Computed values

tetragonal Mg2HgSeTe2 (space group I-4m2, No. 119), on the lattice of HgCd2SeTe2
functional: PET-OMAD-S (machine-learned potential)
GH: 11.33 GPa
polycrystalline Young's modulus (Hill): 30.64 GPa
elastic modulus C11: 55.23 GPa
elastic modulus C12: 20.37 GPa
elastic modulus C13: 29.92 GPa
elastic modulus C33: 40.80 GPa

Sc4GeO8 (space group C2/m)
functional: MACE-MPA-0 (machine-learned potential)
GH: 52.91 GPa
polycrystalline Young's modulus (Hill): 137.7 GPa
Poisson's ratio from the Hill-averaged bulk and shear moduli: 0.301
aggregate compressional wave velocity VP: 6.869 km s⁻¹
S-wave velocity of the polycrystalline material: 3.663 km s⁻¹
θD^el: 527.5 K

trigonal AlGa2As3 (space group P3m1, No. 156)
functional: PBEsol+D3(BJ)
GH: 42.15 GPa
polycrystalline Young's modulus (Hill): 106.4 GPa
elastic modulus C11: 138.6 GPa
elastic modulus C12: 46.65 GPa
elastic modulus C13: 37.81 GPa

orthorhombic ordered Ga0.5Al0.5P0.5Sb0.5 (space group Pmm2, No. 25), on the lattice of GaAlAsSb
functional: PET-OMAD-S (machine-learned potential)
GH: 32.77 GPa
polycrystalline Young's modulus (Hill): 79.69 GPa
Poisson's ratio from the Hill-averaged bulk and shear moduli: 0.216
aggregate compressional wave velocity VP: 4.742 km s⁻¹
S-wave velocity of the polycrystalline material: 2.854 km s⁻¹
θD^el: 318.3 K

tetragonal VBiLi2O6 (space group P4/m, No. 83)
functional: MACE-MPA-0 (machine-learned potential)
GH: 58.10 GPa
polycrystalline Young's modulus (Hill): 149.7 GPa
elastic modulus C11: 177.9 GPa
elastic modulus C12: 117.5 GPa
elastic modulus C13: 47.22 GPa
elastic modulus C33: 281.0 GPa

trigonal AlNbWC (space group P-3m1, No. 164)
functional: PET-OMat-S (machine-learned potential)
GH: 101.2 GPa
polycrystalline Young's modulus (Hill): 256.1 GPa
elastic modulus C11: 304.0 GPa
elastic modulus C12: 91.95 GPa
elastic modulus C13: 141.3 GPa
elastic modulus C33: 278.0 GPa

monoclinic In6P2As3Sb (space group Cm, No. 8)
functional: PET-OMAD-S (machine-learned potential)
GH: 24.85 GPa
polycrystalline Young's modulus (Hill): 64.63 GPa
Poisson's ratio from the Hill-averaged bulk and shear moduli: 0.300
hardness (Vickers, empirical estimate): 3.753 GPa
aggregate compressional wave velocity VP: 4.021 km s⁻¹
S-wave velocity of the polycrystalline material: 2.148 km s⁻¹

TiTaCoAl (space group Pmmm)
functional: PET-OMat-S (machine-learned potential)
GH: 49.95 GPa
polycrystalline Young's modulus (Hill): 134.9 GPa
Poisson's ratio from the Hill-averaged bulk and shear moduli: 0.350
aggregate compressional wave velocity VP: 4.965 km s⁻¹
S-wave velocity of the polycrystalline material: 2.386 km s⁻¹
θD^el: 324.6 K

triclinic ordered Sn0.5Ge0.5Sb2Se4 (space group P1, No. 1)
functional: SevenNet-l3i5+D3(BJ) (machine-learned potential)
GH: 13.39 GPa
polycrystalline Young's modulus (Hill): 35.16 GPa

orthorhombic Al4P2BiSb (space group Pmm2, No. 25)
functional: PET-OMAD-S (machine-learned potential)
GH: 29.56 GPa
polycrystalline Young's modulus (Hill): 76.45 GPa

cubic Cu2Co (space group Fm-3m, No. 225)
functional: PET-OMat-S (machine-learned potential)
GH: 11.12 GPa
polycrystalline Young's modulus (Hill): 32.26 GPa
elastic modulus C11: 117.2 GPa
elastic modulus C12: 102.9 GPa
elastic modulus C44: 14.96 GPa
Poisson's ratio from the Hill-averaged bulk and shear moduli: 0.450

tetragonal WTeO6 (space group P4mm, No. 99)
functional: SevenNet-l3i5 (machine-learned potential)
GH: 111.6 GPa
polycrystalline Young's modulus (Hill): 271.8 GPa
largest normal-mode wavenumber at the simulation cell's Brillouin-zone center: 962.0 cm-1
Poisson's ratio from the Hill-averaged bulk and shear moduli: 0.218
aggregate compressional wave velocity VP: 7.213 km s⁻¹
S-wave velocity of the polycrystalline material: 4.331 km s⁻¹

orthorhombic NbTiSi4 (space group Amm2, No. 38)
functional: PET-OMAD-S (machine-learned potential)
GH: 90.33 GPa
polycrystalline Young's modulus (Hill): 224.1 GPa

MnCuHg2 (space group P4/mmm)
functional: MACE-MPA-0 (machine-learned potential)
GH: 20.53 GPa
polycrystalline Young's modulus (Hill): 56.90 GPa
elastic modulus C11: 98.91 GPa
elastic modulus C12: 71.02 GPa
elastic modulus C13: 79.10 GPa
elastic modulus C33: 92.44 GPa

trigonal TiCe2O6 (space group P-3m1, No. 164)
functional: MACE-MPA-0+D3(BJ) (machine-learned potential)
GH: 68.96 GPa
polycrystalline Young's modulus (Hill): 185.4 GPa
elastic modulus C11: 282.1 GPa
elastic modulus C12: 149.5 GPa
elastic modulus C13: 168.7 GPa
elastic modulus C33: 251.8 GPa

cubic SnCs2Br6 (space group Fm-3m, No. 225)
functional: PET-MAD-S 1.6 (machine-learned potential)
GH: 5.86 GPa
polycrystalline Young's modulus (Hill): 14.93 GPa
elastic modulus C11: 15.78 GPa
elastic modulus C12: 8.65 GPa
elastic modulus C44: 8.17 GPa
Poisson's ratio from the Hill-averaged bulk and shear moduli: 0.274

cubic BaZrO3 (space group Pm-3m), started as P4mm
functional: GGA-PBEsol
GH: 98.99 GPa
polycrystalline Young's modulus (Hill): 247.0 GPa
elastic modulus C11: 322.5 GPa
elastic modulus C12: 83.17 GPa
elastic modulus C44: 87.17 GPa
lab value: shear modulus = 103 GPa (cubic perovskite), Young's modulus = 240.5 GPa (polycrystal, 96% dense, 298 K)

HfZr3O8 (space group C222)
functional: GGA-PBEsol
GH: 40.65 GPa
polycrystalline Young's modulus (Hill): 113.7 GPa
Poisson's ratio from the Hill-averaged bulk and shear moduli: 0.399
aggregate compressional wave velocity VP: 6.507 km s⁻¹
S-wave velocity of the polycrystalline material: 2.672 km s⁻¹

trigonal InSc2N3 (space group P-3m1, No. 164)
functional: SevenNet-0 (machine-learned potential)
GH: 84.39 GPa
polycrystalline Young's modulus (Hill): 218.2 GPa
elastic modulus C11: 306.7 GPa
elastic modulus C12: 123.2 GPa
elastic modulus C13: 104.7 GPa
elastic modulus C33: 299.9 GPa

trigonal GeSi2 (space group P-3m1, No. 164)
functional: GFN1-xTB (tight binding)
GH: 41.36 GPa
polycrystalline Young's modulus (Hill): 105.7 GPa
elastic modulus C11: 141.2 GPa
elastic modulus C12: 52.19 GPa
elastic modulus C13: 44.38 GPa
elastic modulus C33: 147.0 GPa

monoclinic Pd3As2Se2 (space group C2/m, No. 12)
functional: MACE-MPA-0 (machine-learned potential)
GH: 14.36 GPa
polycrystalline Young's modulus (Hill): 38.89 GPa

tetragonal TaLuO4 (space group I-4m2, No. 119)
functional: MACE-MPA-0+D3(BJ) (machine-learned potential)
GH: 49.32 GPa
polycrystalline Young's modulus (Hill): 135.2 GPa
elastic modulus C11: 344.3 GPa
elastic modulus C12: 97.07 GPa
elastic modulus C13: 128.7 GPa
elastic modulus C33: 208.9 GPa

zincblende AlP
functional: LDA
GH: 49.35 GPa
polycrystalline Young's modulus (Hill): 124.9 GPa
elastic modulus C11: 133.3 GPa
elastic modulus C12: 66.38 GPa
elastic modulus C44: 64.01 GPa

orthorhombic InCa2Sb (space group Amm2, No. 38)
functional: PET-OMAD-S (machine-learned potential)
GH: 19.13 GPa
polycrystalline Young's modulus (Hill): 49.08 GPa
Poisson's ratio from the Hill-averaged bulk and shear moduli: 0.283
aggregate compressional wave velocity VP: 3.744 km s⁻¹
S-wave velocity of the polycrystalline material: 2.059 km s⁻¹
θD^el: 222.1 K